Simulation summary

With SCAN, we obtain for tetragonal thallium indium diselenide (#140) an elastic constant C33 of 80.2 GPa, an elastic constant C44 of 11.6 GPa and an elastic constant C66 of 11.1 GPa. When it is measured, the C33 is 83.54 GPa (single crystal, ultrasonic pulse-echo overlap), the C44 is 11.88 GPa (single crystal, ultrasonic pulse-echo overlap) and the C66 is 11.24 GPa (single crystal, ultrasonic pulse-echo overlap).